rock salt lanthanum phosphide (Fm-3m, No. 225), biaxial ε∥ = -2.4%, (001) plane / PET-OMat-S (machine-learned potential) / volume 27 Å³/atom; vs expt.: unstrained LaP (Fm-3m): volume 27.34 Å³/atom (diffraction)
Rh2Ni (P-3m1, No. 164) / LDA / volume 12 Å³/atom